DFT results

Q: What does PBEsol give for the (11-20) surface of ordered PbS0.5Se0.5 (R-3m, no. 166) (slab thickness = 8.5 Å)?
A: The calculated min. direct gap is 1.208 eV.
In experiments on bulk PbS0.5Se0.5 (alloy, Fm-3m), the band gap is 0.33 eV (300 K).

Q: What does PBE give for the (110) surface of Hf2MnCo (P4/mmm, no. 123) (slab thickness = 6.6 Å) (remark: doubtful: it includes the strain energy of another functional's geometry)?
A: The surface energy σ is 2.27 J/m2.

Task: estimate the PBEsol result for Co2NiSi6 (I4/mmm, no. 139).
Answer: lattice parameter a 3.763 Å, unit-cell edge length c 15.99 Å, ρ 5.063 g cm⁻³, nearest-neighbor distance averaged over all atoms 2.292 Å and minimum distance between any two atoms 2.280 Å

Q: What does PET-OMat-S (machine-learned potential) give for Al4PN3 (P-43m, no. 215)?
A: The bulk modulus B0 is 155 GPa.

Q: What does r2SCAN+D3(BJ)-ATM give for Ti on the Sc site (Ti(Sc)) in ScCuSi (P31m, no. 157) (1/9 substitution)?
A: The density of states within about 0.4 eV of the Fermi energy is 0.247 states/eV per atom.

Q: What does optB88-vdW give for Mg2Zn3S3Se2 (R3m, no. 160)?
A: The conduction-band effective mass is 0.17 m₀.

Q: What does PBE give for the (11-20) surface of ordered InP0.5As0.5 (P3m1, no. 156) (slab thickness = 4.2 Å)?
A: The electron affinity (EA) is 3.41 eV.

Q: What does PBE give for the (11-20) surface of K4ZnP2 (R-3m) (11.3 Å film)?
A: The nearest-neighbor distance averaged over all atoms is 2.784 Å, the film thickness measured between the outermost atomic centers is 8.649 Å and the minimum distance between any two atoms is 2.222 Å.